hexagonal Li3Sb (P63/mmc): theory against experiment

Volume: calculated: MS2 19.42 Å³/atom; optB88-vdW 19.9 Å³/atom; GGA-PBE 19.75 Å³/atom; HSE06 hybrid DFT 19.46 Å³/atom; GAM 21 Å³/atom; MACE-MPA-0 (machine-learned potential) 19.63 Å³/atom; r2SCAN meta-GGA 19.72 Å³/atom; PET-OMat-S+D3(BJ) (machine-learned potential) 18.24 Å³/atom; DFT-LDA 18.45 Å³/atom; MACE-MPA-0+D3(BJ) (machine-learned potential) 18.18 Å³/atom; BLYP+D3(BJ) 17.19 Å³/atom; PET-MAD-S 1.6 (machine-learned potential) 19.62 Å³/atom; rSCAN 19.88 Å³/atom; GGA-PBEsol 19.27 Å³/atom | measured: 19.88 Å³/atom (diffraction)
Density: calculated: r2SCAN meta-GGA 3 g/cm³; GGA-PBEsol 3.071 g/cm³; HSE06 hybrid DFT 3.04 g/cm³; GGA-PBE 3 g/cm³; r2SCAN+D4 3.2 g/cm³ | measured: 2.98 g/cm³ (α, X-ray density); 2.96 g/cm³ (hexagonal, calculated density)